Computed values

We ran r²SCAN+SOC on GaZn$_{2}$Sc$_{3}$ (P$\bar{3}$m1) and found that its theoretical bandgap is 0.00 eV. When AgCu2Al2 (P3m1) is calculated with MS2, the electronic DOS in a window of about ±0.2 eV centered on the Fermi energy is 0.248 states/eV per atom. When CuMoNbTi (F$\bar{4}$3m) (+0.5% equibiaxial strain in (001)) is calculated with DFT-PBEsol, the lowest zone-centre optic mode frequency (negative when imaginary) is 170.7 cm-1. We ran PET-OMat-S (machine-learned potential) on NiPtCo$_{4}$ (P6/mmm) and found that its bulk modulus K is 192 GPa. In the lab, AlAs (zinc blende, F-43m) shows a highest zone-centre phonon of 363 cm⁻¹ (Raman). When WZ AlAs is calculated with PET-OMAD-S (machine-learned potential) (remark: without LO-TO splitting), the highest phonon wavenumber at q = 0 (without LO–TO splitting) is 355 cm-1. We ran mBEEF on SrLi$_{2}$S$_{2}$ (P$\bar{3}$m1) and found that its theoretical bandgap is 4.03 eV. We ran DFT-PBEsol on V2WIn (P4/mmm) (on the lattice of Ti2WIn) (remark: without LO-TO splitting) and found that its highest phonon wavenumber at q = 0 (without LO–TO splitting) is 246 cm-1. We ran DFT (LDA) on Mo$_{2}$Ti (Cmme) and found that its volume per atom is 15.3 Å³ per atom. When ScHf$_{3}$P$_{4}$ (P3m1) is calculated with DFT-PBEsol, the electronic DOS in a window of about ±0.2 eV centered on the Fermi energy is 0.315 states/eV per atom, the isotropic shear modulus μ (Hill approximation) is 88.31 GPa, the polycrystalline Young's modulus (Hill) is 218.8 GPa, the single-crystal elastic constant C11 is 221.8 GPa, the single-crystal elastic constant C12 is 82.11 GPa and the single-crystal elastic constant C13 is 100.7 GPa. When Ni$_{3}$CoCr (Cm) is calculated with PBEsol+DMFT, the max. long-lived d moment (PM state) is 1.259 μ_B, the instantaneous d-shell moment (maximum over sites) is 2.504 μ_B and the quasiparticle mass renormalisation is 2.067. Experimentally, Ta (Im-3m) has a plasma energy of 6.2 eV. When bcc Ta is calculated with r²SCAN+SOC, the electronic DOS in a window of about ±0.2 eV centered on the Fermi energy is 1.312 states/eV per atom, the mean Fermi velocity ⟨v$_{F}$⟩ is 5.913 10⁵ m/s, the direction-averaged Drude plasma frequency is 8.694 eV and the mean ρ$_{0}$ × λ over crystal directions is 4.360 10⁻¹⁶ Ω m². We ran hybrid DFT (HSE06) on AgPt$_{7}$ (Fm$\bar{3}$m) and found that its volume per atom is 15.3 Å³ per atom. Experiment gives unstrained GaN (zincblende, F-43m) a hole mobility of 350 cm²/(V s) (300 K). Experiment gives unstrained GaN (β, F-43m) an electron mobility of 760 cm²/(V s) (300 K, Hall mobility, relatively pure samples). We ran PBEsol on HSE06 bands with spin–orbit coupling on beta-GaN (+3.6% [110]/[001] shear strain) and found that its spherically averaged electron mobility μ$_{n}$ (300 K) is 2054 cm2/V·s and its hole mobility at 300 K averaged over x, y and z is 165.7 cm2/V·s. When HgMgS$_{2}$ (Pmn2$_{1}$) is calculated with hybrid DFT (HSE06), the enthalpy of formation is -0.91 eV atom⁻¹. Experiment gives unstrained SnTe (cubic, Fm-3m) a density of 6.445 g/cm³ (298 K). We ran r²SCAN+rVV10 on SnTe (Pnma) (-2% equibiaxial strain in (100)) and found that its cell length a is 12.31 angstrom, its unit-cell parameter b is 4.332 angstrom, its c is 4.674 angstrom, its crystal density is 6.563 g/cm³, its mean nearest-neighbour (NN) spacing is 2.952 angstrom and its shortest Te–X distance (X in the first shell) is 2.952 angstrom. We ran DFT (r2SCAN) on NbTaCN (P$\bar{3}$m1) (fixed TaMoCN cell) and found that its phonon resistivity ρ$_{ph}$ perpendicular to c at T = 300 K is 36.48 μΩ·cm, its 300 K lattice-scattering resistivity along c is 104.9 μΩ·cm, its electron-phonon coupling strength λ is 0.819 and its average distance an electron travels between collisions at 300 K is 2.699 nm. When Zn$_{5}$Se$_{3}$STe (Cm) (+1% equibiaxial strain in (001)) is calculated with DFT (r2SCAN), the volume per atom is 23.3 Å³ per atom. When BeCs$_{4}$Sb$_{2}$ (R$\bar{3}$m) is calculated with DFT (r2SCAN), the lowest zone-centre optic mode frequency (negative when imaginary) is 24.70 cm-1, the ⟨ε$_{∞}$⟩ is 4.535 and the zero-frequency electronic refractive index (directional average) is 2.130. When InGaBAlP$_{4}$ (Pm) is calculated with hybrid DFT (HSE06), the theoretical bandgap is 1.26 eV. When CaSrSSe (R3m) is calculated with DFT (r2SCAN), the theoretical bandgap is 2.63 eV. In experiments on Hg2GeTe4 (I-4), the hole mass is 0.21 m_e (polycrystal, 323 K, density-of-states mass from Seebeck and Hall data). We ran DFT (r2SCAN) on Hg2GeTe4 (I-42m) and found that its hole conductivity effective mass (directional harmonic mean) is 0.177 m_0. We ran hybrid DFT (HSE06) on Ca4As2BrI (R-3m) (on the lattice of Sr4As2BrI) and found that its theoretical smallest direct gap is 2.317 eV. We ran DFT-PBEsol on NiRuTiW (Pmmm) and found that its volume per atom is 13.6 Å³ per atom. When L12 PtFe$_{3}$ (Pm$\bar{3}$m) (-1.2% equibiaxial strain in (110)) is calculated with MEAM (force field), the lowest zone-centre optic mode frequency (negative when imaginary) is 143.5 cm-1. We ran r²SCAN+SOC on VW$_{2}$Si$_{6}$ (Fmmm) and found that its volume per atom is 13.2 Å³ per atom. When GePb2Si2C4Sn (P1) (-1% uniaxial strain along [001]) is calculated with hybrid DFT (HSE06), the theoretical smallest direct gap is 1.373 eV, the strain energy is 1.144 meV per atom and the tension-positive uniaxial stress is -2.300 GPa. When La$_{2}$CF$_{2}$ (P$\bar{3}$m1) is calculated with HISS+SOC, the volume per atom is 18.1 Å³ per atom. We ran DFT-PBEsol on W2MoAl (P42/mmc) and found that its volume per atom is 15.1 Å³ per atom. We ran DFT (LDA) on VO$_{2}$ (Fm$\bar{3}$m) and found that its lowest zone-centre optic mode frequency (negative when imaginary) is 58.40 cm-1. When In$_{4}$Ag$_{2}$Ti (P4/mmm) is calculated with DFT (LDA), the volume per atom is 20.0 Å³ per atom. When CuNi (Amm2) is calculated with r²SCAN+rVV10, the enthalpy of formation is 0.07 eV atom⁻¹. We ran DFT (r2SCAN) on PdLa$_{3}$Ba (Pm$\bar{3}$m) (fixed BaSr$_{3}$Pd cell) and found that its mean nearest-neighbour (NN) spacing is 3.332 angstrom and its mean distance d$_{avg}$ of the 2 nearest atoms from the La site is 3.077 angstrom.